First-principles data

| crystal | space group | method | volume [Å³ per atom] | lab value |
|---|---|---|---|---|
| NaLiNiP2 | #63 | r2SCAN | 16.6 | - |
| BaHfF6 | #225 | r2SCAN | 24.4 | - |
| TcMnIr2 | #51 | PBEsol | 13.3 | - |
| K2PbBe2F8 | #166 | PBE | 14.2 | volume = 13.55 Å³/atom (diffraction) |
| Li2WO4-IV | - | HSE06 | 10.4 | volume = 10.36 Å³/atom (diffraction) |
| Sr3CrO5 | #123 | r²SCAN+U | 14.1 | - |
| Ca5AuBi3 | #193 | r2SCAN | 30.0 | - |
| Cd3BeS4 | P63mc | r²SCAN+rVV10 | 21.9 | - |
| KNbTe2 | #11 | r2SCAN | 28.7 | - |
| AcRu2Si2 | #139 | r2SCAN | 19.0 | - |
| La2S3 | Pnma | r²SCAN+rVV10 | 24.9 | volume = 25.78 Å³/atom (diffraction) |
| CsRbO | #129 | r²SCAN+rVV10 | 26.1 | - |
| RbMgBr3 | #194 | r²SCAN+rVV10 | 30.4 | - |
| CuGaI4 | #82 | r²SCAN+D4 | 36.1 | volume = 35.91 Å³/atom (diffraction) |
| Lu3InSe6 | #11 | r²SCAN+rVV10 | 24.2 | - |
| SrAu2O2 | I41/amd | r²SCAN+rVV10 | 17.1 | - |
| Sr2FeN2 | #12 | r2SCAN | 18.3 | - |
| HS2O4Cl3 | #2 | r²SCAN+D4 | 18.7 | - |
| PbTaSe2 | #187 | r2SCAN | 24.5 | volume = 23.96 Å³/atom (diffraction) |
| Co2F7 | P1 | r²SCAN+U | 12.4 | - |
| Rb2Pt3S4 | Fmmm | PBE | 26.6 | volume = 25.59 Å³/atom (diffraction) |
| Ti3Sb | #221 | r2SCAN | 17.9 | Ti3Sb (Pm-3n): volume = 17.76 Å³/atom (diffraction) |
| K2Cd(N3)4 | #5 | r2SCAN | 18.8 | - |
| CsBiHf2O6 | #26 | PBEsol | 14.6 | - |
| Sr2HfGeO6 | #87 | PBE0 | 12.3 | - |
| Cs2HfF6 | #164 | PBE | 21.1 | volume = 19.65 Å³/atom (diffraction) |
| Rb2GeF6 | P63mc | r2SCAN | 16.3 | volume = 16.35 Å³/atom (diffraction) |
| NaH2F3 | #2 | r²SCAN+rVV10 | 9.9 | - |
| K2PdI2Br4 | #139 | r²SCAN+rVV10 | 32.5 | - |
| SbO2 | #13 | r²SCAN+D3 | 13.0 | SbO2 (Pna21): volume = 12.83 Å³/atom (diffraction) |
| MoSBr | #216 | r²SCAN+D4 | 20.6 | - |
| Zr2CH | #156 | r2SCAN | 13.2 | - |